First-principles data

When chalcopyrite lithium gallium telluride is calculated with HSE06 with spin-orbit coupling where it matters, at 300 K, the HSE06 density-of-states hole mass mdh is 0.46 m_e.

We ran optB86b-vdW on orthorhombic BaIn2Ir in Cmcm, No. 63 and found that its magnetic moment per atom is 0.0 μB per atom.

When monoclinic AuCaO2 in C2/m, No. 12 is calculated with r2SCAN, the modulus of rigidity (G) is 40 GPa and the Young's modulus is 108 GPa.

In experiments on AuGa (Pnma), the volume is 17.14 Å³/atom (diffraction). We ran r2SCAN on AuGa in Pnma and found that its average volume per atom is 18 Å^3/atom.

When SrBON in P21/c is calculated with r2SCAN, the low-frequency dielectric constant is 10.

We ran r2SCAN+rVV10 on rhombohedral Br8LiMn3 in R-3m, No. 166 and found that its formation energy is -1.2 eV/atom.

We ran AMSET without the carriers' screening of phonons (r2SCAN's bands fitted to HSE06's, with spin-orbit coupling) on stannite-type CdCu2SiTe4 and found that its μp at 600 K from AMSET is 81 cm²/(V s), its peak thermoelectric power factor (PF) for holes calculated with AMSET at 600 K is 24.3 μW/(cm K²), its p-type Seebeck coefficient S (10¹⁹ cm⁻³, 600 K, AMSET) is 355 μV K⁻¹, its dimensionless figure of merit at 600 K, optimized over hole concentration, for an assumed phonon thermal conductivity is 0.85, its hole mobility μh at 600 K along the second-highest-mobility axis (AMSET) is 75 cm²/(V s) and its polar optical phonon scattering rate of holes in the pure crystal at 600 K is 42.5 per ps.

When orthorhombic hafnium titanate in P21212, No. 18 is calculated with HSE06, the theoretical minimum vertical gap between the valence and conduction bands is 4.34 eV.

We ran HSE06 with spin-orbit coupling on monoclinic K2LiO4V in C2/m, No. 12 and found that its difference between the direct and fundamental band gaps (HSE06+SOC) is 0.05 eV and its decrease in the HSE06 bandgap on including SOC is 0.00 eV.

When monoclinic Mg2Na2O12S3 in C2/c, No. 15 is calculated with HSE06, the theoretical E_gap is 7.5 eV.

We ran r2SCAN+DMFT at 600 K with a fixed double counting, paramagnetic, with an assumed rate for phonons on trigonal AlDyFe2 in P-3m1, No. 164 and found that its DMFT resistivity at 600 K is 151 μΩ·cm and its S (DMFT, 600 K) is -2.1 μV K⁻¹.

We ran r2SCAN on a (100)-oriented surface of FeSi-type GeRu and found that its WF is 4.6 eV.

We ran r2SCAN on a (211)-oriented surface of tetragonal Ag2GeMgS4 in I-4, No. 82 and found that its E_surf is 0.5 J m⁻².

We ran HSE06 on cubic PtSSn in P213, No. 198 and found that its theoretical E_gap is 1.1 eV.

When orthorhombic SeSi2 in Pmmn, No. 59 is calculated with HSE06, the theoretical E_gap is 0.2 eV.

We ran Boltzmann equation in r2SCAN on Hf2TiO6 in P42/mnm and found that its off-diagonal share of κ_lat at 300 K with the r2SCAN meta-GGA is 7.65 %, its ratio of maximum to minimum directional lattice thermal conductivity at 300 K from the Boltzmann transport equation with the r2SCAN functional is 1.18, its minimum principal component of κph(300 K) from the BTE at the r²SCAN level is 7.02 W m⁻¹ K⁻¹, its mean fractional phonon linewidth ⟨Γ/ω⟩ at T = 300 K from r²SCAN is 3.2 % and its average lattice thermal conductivity at 300 K from the Boltzmann transport equation with r2SCAN is 7.43 W m⁻¹ K⁻¹.